Compound	Symmetry	System	Method	Remark	Result	experimental value
PbMg	Pmma, #51	-1.5% biaxial strain in the (001) plane	DFT-r2SCAN	-	mean Fermi velocity 12.07 10⁵ m/s; energy relative to the unstrained cell 3.091 meV/atom; mean in-plane stress, positive in tension -1.245 GPa	-
alpha′-Ag3In	Pm-3m	-	DFT-PBE	-	mean Fermi velocity 12.23 10⁵ m/s	-
hcp hafnium metal	P6_3/mmc, #194	-	DFT-PBEsol	doubtful	mean Fermi velocity 3.526 10⁵ m/s	-
LiGa3	Pm-3m	-	DFT-PBEsol	doubtful	mean Fermi velocity 12.35 10⁵ m/s	-
rock-salt silver monofluoride	-	-	DFT-PBEsol	-	mean Fermi velocity 2.148 10⁵ m/s	-
PbSiGe2	P3m1, #156	-1.5% biaxial strain in the (0001) plane	DFT (LDA)	doubtful	mean Fermi velocity 5.106 10⁵ m/s	-
Ni3Si (trinickel silicide)	Pm-3m, #221	+2% biaxial strain in the (001) plane, other dimensions held	WC	-	mean Fermi velocity 1.645 10⁵ m/s	-
hcp Sn	P63/mmc	-	DFT-PBE	doubtful	mean Fermi velocity 11.94 10⁵ m/s	-
ordered Sn0.5Ge0.5	P6_3/mmc, #194	at 4 GPa	DFT-PBE	doubtful	mean Fermi velocity 10.61 10⁵ m/s	-
Nb3Sn (niobium stannide)	Pm-3m, #221	-	DFT-PBE	doubtful	mean Fermi velocity 2.975 10⁵ m/s	-
AlYAs2	P4/mmm, #123	on the lattice of ScAlAs2	WC	-	mean Fermi velocity 6.644 10⁵ m/s	-
Ag3Co	Pmm2, #25	+3% uniaxial strain along [100]	SCAN	doubtful	mean Fermi velocity 6.738 10⁵ m/s	-
BaSi (barium monosilicide)	Cmcm, #63	at 1.5 GPa	DFT-PBE	doubtful	mean Fermi velocity 2.992 10⁵ m/s	-
LaIn3	Pm-3m	-	DFT-PBE	doubtful	mean Fermi velocity 5.991 10⁵ m/s	-
AuInSb2	C2/m, #12	-	DFT-PBE	doubtful	mean Fermi velocity 8.307 10⁵ m/s	-
TaNbC	P3m1	+3% biaxial strain in the (11-20) plane	PW91	doubtful	mean Fermi velocity 2.689 10⁵ m/s	-
rock-salt zirconium(II) oxide	-	-	DFT-PBE	doubtful	mean Fermi velocity 6.832 10⁵ m/s	-
1T-platinum ditelluride	-	-	r2SCAN+rVV10	doubtful	mean Fermi velocity 5.315 10⁵ m/s	-
hcp Mg	P63/mmc	-3.6% biaxial strain in the (11-20) plane	rSCAN	doubtful	mean Fermi velocity 9.942 10⁵ m/s; energy relative to the unstrained cell 13.57 meV/atom	-
MnTe	P63/mmc	+1% biaxial strain in the (11-20) plane	DFT-PBEsol	-	mean Fermi velocity 3.286 10⁵ m/s; largest spin moment on one atom 3.788 μB; energy relative to the unstrained cell 0.829 meV/atom; mean in-plane stress, positive in tension 0.780 GPa	unstrained MnTe (P63/mmc): ordered moment 4.35 μB (single crystal, for Mn, single-crystal neutron diffraction at 90 K)
NiAu2Fe	P4/mmm, #123	-	DFT-PBE	not the ground state	mean Fermi velocity 2.327 10⁵ m/s; spin polarisation near the Fermi level -74.94 %; largest spin moment on one atom 3.116 μB	-
InCd	Pmmn, #59	-3% biaxial strain in the (001) plane	DFT-PBE	doubtful	mean Fermi velocity 11.54 10⁵ m/s	-
ZrCl (zirconium(I) chloride)	R-3m, #166	-	r2SCAN+rVV10	-	mean Fermi velocity 2.276 10⁵ m/s	-
PtNi	I4_1/amd, #141	on the lattice of NiCu	DFT-PBE	-	mean Fermi velocity 2.503 10⁵ m/s; spin polarisation near the Fermi level -16.29 %; largest spin moment on one atom 0.431 μB; Drude plasma energy (mean over directions) 5.705 eV; Drude plasma energy (in the basal plane) 6.102 eV; Drude plasma energy (along c) 4.815 eV	unstrained Ni0.5Pt0.5 (alloy, Fm-3m): ordered moment 0.28 μB (for Ni, magnetic diffuse neutron scattering)
CaSi2	P-3m1	on the lattice of BaSi2	DFT-PBE	doubtful	mean Fermi velocity 5.671 10⁵ m/s	-
TiN (titanium(III) nitride)	P6_3/mmc, #194	on the lattice of ZrN	revTPSS	doubtful	mean Fermi velocity 2.970 10⁵ m/s	-
ZrHfN2	P-6m2	-	r2SCAN+rVV10	doubtful	mean Fermi velocity 4.854 10⁵ m/s	-
PdAu2Cu	P3m1	at 8 GPa	revTPSS	doubtful	mean Fermi velocity 7.958 10⁵ m/s	-
hcp Zn	P63/mmc	at 10 GPa	DFT-r2SCAN	doubtful	mean Fermi velocity 14.89 10⁵ m/s	-
BaSb2	C2/m, #12	-	DFT (LDA)	-	mean Fermi velocity 5.990 10⁵ m/s	-
YAu2	P6/mmm	at 3 GPa	rSCAN	doubtful	mean Fermi velocity 5.352 10⁵ m/s	-
ZrSeTe	R3m	-	DFT-PBE	-	mean Fermi velocity 2.256 10⁵ m/s	-